DFT results

According to HSE06@PBE, Rb3CsH2Br2 [I4/mmm, No. 139] has a calculated band gap of 3.68 eV.
At the PBE level, Mg3SSeTe [P3m1] shows a volume of 27.8 Å³ per atom.
At the LDA level, Y6AlC2Pb [P4/mmm, No. 123] (biaxially strained by -2% in the (001) plane) shows a lattice constant a of 4.707 Å, a lattice constant c of 9.677 Å, a density of 6.132 g/cm³, a mean distance to the nearest neighbour of 2.562 Å, a shortest distance from Y to its first shell of neighbours of 2.354 Å and a longest distance from Y to its first shell of neighbours of 2.430 Å.
According to optB88-vdW, NiMn [Amm2, No. 38] ([010] axis strained by +3%, remaining dimensions unchanged) (remark: doubtful: the average over energy may be far from the value at the Fermi level itself, and can even change the other way) has a density of states within about 0.4 eV of the Fermi level of 1.256 states/eV per atom.
At the PBEsol level, Al2CuTi [Cmmm, No. 65] (with the lattice vectors of TiTaAl2) shows a net magnetic moment of 0.00 μB per atom.
At the PBEsol level, WSiC2 [R3m, No. 160] shows a lowest optical phonon at the zone centre (negative if imaginary) of 132.7 cm⁻¹.
According to r²SCAN, Al2GaP2Sb [P3m1, No. 156] has a bulk modulus of 73 GPa.
Measurements on unstrained PdK2C2 (P-3m1) find a highest zone-centre phonon of 1850 cm⁻¹ (powder, Raman). According to PET-MAD-S 1.6 (machine-learned potential), PdK2C2 [P-3m1, No. 164] ([0001] axis strained by +2.4%, remaining dimensions unchanged) (remark: without LO-TO splitting) has a highest zone-center phonon frequency of 1774 cm⁻¹.
According to PBEsol, Hf2CN [R-3m, No. 166] (biaxially strained by -2% in the (0001) plane) has a lattice constant a of 3.154 Å, a lattice constant c of 15.96 Å, a density of 13.87 g/cm³, a mean distance to the nearest neighbour of 2.250 Å, a shortest distance from N to its first shell of neighbours of 2.266 Å and a longest distance from N to its first shell of neighbours of 2.266 Å.
According to r²SCAN, cubic perovskite NaSbO3 has a bulk modulus of 181 GPa.
Measurements on Ni (Fm-3m) find a shear modulus of 76 GPa (typical value), a Young's modulus of 210 GPa (approximate), a C11 of 261 GPa, a C12 of 150 GPa (fcc, single crystal, 300 K) and a C44 of 123.5 GPa (fcc, single crystal, 300 K). At the PET-OMat-S (machine-learned potential) level, Ni shows a shear modulus (Hill average) of 93.10 GPa, a Young's modulus (Hill average) of 242.8 GPa, an elastic constant C11 of 283.6 GPa, an elastic constant C12 of 168.2 GPa and an elastic constant C44 of 128.3 GPa.
Measurements on AlN (P63mc) find a volume of 10.43 Å³/atom (diffraction). At the PBEsol level, layered hexagonal AlN [P63/mmc] shows a volume of 9.8 Å³ per atom.
According to PBEsol, AlGaNP [Cm, No. 8] (biaxially strained by -1% in the (010) plane) has a calculated band gap of 0.31 eV.
At the revTPSS level, NaLaTi2O6 [Fm-3m] (remark: doubtful) shows a hole mass (harmonic mean over directions) of 1.295 m_e.
In the lab, KI (Pm-3m) shows a bulk modulus of 24.2 GPa (8-coordinate, high-pressure phase). According to LDA, B2 KI has a bulk modulus of 19 GPa.
According to LDA, SnVS4 [P2/m, No. 10] (remark: not the ground state) has a net magnetic moment of 0.00 μB per atom.